formula; space group; case; functional; remark; result; experimental value
ZnSiO3 (zinc metasilicate); Ibam, No. 72; uniaxially strained by -1% along [010]; PBEsol; -; "hole effective mass mh* harmonically averaged over directions 1.560 m_e; strain-induced change in total energy 0.182 meV per atom; uniaxial stress (tension positive) -0.337 GPa"; -
Ni2Co3Si10; Immm, No. 71; -; revPBE; -; calculated band gap 0.0 eV; -
PbHgSSe; Pmm2, No. 25; -; LDA; -; E_form -0.2 eV atom⁻¹; -
InTiO3; R3c, No. 161; -; LDA; without LO-TO splitting; maximum zone-center phonon frequency (no LO-TO splitting) 690 cm⁻¹; -
Ga2InYO6; R3, No. 146; -; GW (G0W0@PBE); -; calculated band gap 4.0 eV; -
MnCd2SeTe2; Imm2, No. 44; -3% (001) biaxial strain; PBEsol; doubtful: the gap is so narrow that the bands may be inverted; effective mass of electrons 0.06 m_e; -
Al2PBi; R-3m, No. 166; in the Al2PSb lattice; LDA (VWN)+SOC; -; calculated band gap 0.0 eV; -
Cd2SSe; Pmn21; -; PBEsol; doubtful; "mean electronic dielectric constant ε∞ 7.225; orientationally averaged refractive index in the long-wavelength limit 2.688"; Cd2SSe (alloy, P63mc): refractive index 2.35 (film, transmission)
Ti2N2O; Cmc21, No. 36; -; PBE; -; Debye temperature from elastic wave velocities 427.1 K; -
zincblende gallium nitride; F-43m, No. 216; +3% (110) biaxial strain; r2SCAN+D4; -; cell volume per atom 12 Å3/atom; unstrained GaN (P63mc): volume 11.52 Å³/atom (diffraction)
TaPb2ScO6; Amm2, No. 38; uniaxially strained by +0.5% along [001]; WC; -; calculated lowest direct bandgap 2.624 eV; -
VB (vanadium monoboride); Fm-3m, No. 225; -; PBE; -; "total DOS at the Fermi energy 0.257 states/eV per atom; ⟨vF⟩ 4.367 10⁵ m/s"; -